Computed values

Task: estimate the PBEsol+DMFT result for Ti2TaW6 [C2/m].
Answer: calculated VBM–CBM gap 0.00 eV

Task: estimate the r2SCAN+D3(BJ) result for C<sub>2</sub>H<sub>6</sub>O<sub>6</sub> [P2<sub>1</sub>/c, No. 14] (at p = 1.5 GPa) (remark: doubtful).
Answer: hole conductivity effective mass (directional harmonic mean) 1.571 mₑ

Q: What does optB88-vdW+SOC give for C40 CrSi2 [P6222]?
A: The calculated smallest direct gap is 0.561 eV.
Measurements on it find a smallest direct gap of 0.67 eV (optical absorption).

Q: What does MS2 give for B2 ruthenium aluminide?
A: The cell volume per atom is 13.3 Å^3/atom.
As measured, RuAl (Pm-3m) has a volume of 13.39 Å³/atom (diffraction).

Q: What does r2SCAN give for Au<sub>2</sub>In<sub>2</sub>Sn [P3m1, No. 156]?
A: The a-axis lattice constant is 4.424 Å, the unit-cell edge length c is 7.207 Å, the density is 10.09 g/cc and the mean nearest-neighbour (NN) spacing is 2.820 Å.

Q: What does PBEsol give for Ba<sub>4</sub>CaO<sub>5</sub> [I4/m, No. 87]?
A: The hole conductivity effective mass (directional harmonic mean) is 0.922 mₑ, the shear modulus (VRH average) is 39.70 GPa, the polycrystalline Young's modulus (Hill) is 101.9 GPa, the elastic stiffness constant C<sub>11</sub> is 135.8 GPa and the elastic stiffness constant C<sub>12</sub> is 54.70 GPa.

Q: What does HSE06 give for Cd<sub>2</sub>S<sub>2</sub>SeTeZn<sub>2</sub> [Fmm2, No. 42] (remark: doubtful: it includes the strain energy of another functional's geometry)?
A: The relative energy E<sub>rel</sub> (reference: C2 ordering) is 8.880 meV atom⁻¹.

Task: estimate the r2SCAN+D3(BJ)-ATM result for La4Al2O [I4/mmm] (on the lattice of La4In2O).
Answer: electronic density of states near the Fermi level (within about 0.2 eV) 0.632 states/eV per atom

Task: estimate the r2SCAN+D3(BJ) result for 21H-SiC [P3m1] (+1.5% biaxial strain in the (0001) plane).
Answer: cell volume per atom 10.5 Å^3/atom
Experiment gives unstrained SiC (27-layer polytype, R3m) a volume of 10.34 Å³/atom (diffraction).

Q: What does LDA give for Co<sub>2</sub>HfSi<sub>6</sub>TiZr<sub>2</sub> [Cm, No. 8]?
A: The electronic density of states near the Fermi level (within about 0.4 eV) is 0.724 states/eV per atom.

Task: estimate the PBEsol+SOC result for La2Ni3MnGe4 [P-4m2].
Answer: total magnetic moment per atom 0.28 μB per atom

Task: estimate the SevenNet-0 (machine-learned potential) result for As<sub>3</sub>La<sub>5</sub> [P6<sub>3</sub>/mcm, No. 193] (remark: doubtful: it relaxed to a cell whose proportions differ from the given one's by over 8%).
Answer: cell volume per atom 29.1 Å^3/atom

Q: What does PBEsol give for BaSrTi<sub>2</sub>O<sub>6</sub> (BST50) [Pmm2, No. 25]?
A: The calculated smallest direct gap is 2.135 eV.
In the lab, BaSrTi2O6 (alloy, Pm-3m) shows a smallest direct gap of 3.96 eV (film, optical transmittance).

Task: estimate the PBEsol+DMFT result for Au<sub>4</sub>CoCu<sub>5</sub> [P3m1, No. 156].
Answer: maximum PM-phase persistent d-shell moment 1.779 μ_B and maximum instantaneous local moment of a d shell 1.954 μ_B

Q: What does PBEsol give for HfMnIr2 [Fm-3m]?
A: The total magnetic moment per atom is 1.22 μB per atom.

Task: estimate the PBEsol result for In<sub>3</sub>Pt<sub>4</sub>Sn [I4/mmm, No. 139].
Answer: bulk modulus B<sub>0</sub> 156 GPa

Task: estimate the r2SCAN result for FeGeHf<sub>2</sub> [Cmcm, No. 63] (remark: doubtful: it includes the strain energy of another functional's geometry).
Answer: ΔH<sub>f</sub> -0.43 eV atom⁻¹

Q: What does PBEsol give for Er<sub>2</sub>O<sub>7</sub>Zr<sub>2</sub> [C2/m, No. 12]?
A: The ΔH<sub>f</sub> is -3.41 eV atom⁻¹.

Q: What does LDA give for ZrS (zirconium monosulfide) [F-43m, No. 216]?
A: The ΔH<sub>f</sub> is -1.13 eV atom⁻¹.

Task: estimate the HSE06 result for Sn2SeTe [Cm].
Answer: calculated VBM–CBM gap 0.70 eV

Q: What does r2SCAN give for MnTiF<sub>6</sub> (manganese(II) hexafluorotitanate) [Fm-3m, No. 225] (under biaxial strain of -1% in the (111) plane) (remark: doubtful)?
A: The hole conductivity effective mass (directional harmonic mean) is 1.503 mₑ.

Task: estimate the r2SCAN result for AuBa<sub>2</sub>O<sub>6</sub>W [C2/m, No. 12].
Answer: ΔH<sub>f</sub> -2.30 eV atom⁻¹

Task: estimate the PBEsol result for Sn5Pb3Si2 [Imm2] (-3% biaxial strain in the (010) plane).
Answer: electronic density of states near the Fermi level (within about 0.2 eV) 0.184 states/eV per atom and mean biaxial stress (tension positive) -1.985 GPa

Task: estimate the rev-vdW-DF2 result for RhSb3Se3S5 [Cm].
Answer: cell volume per atom 23.2 Å^3/atom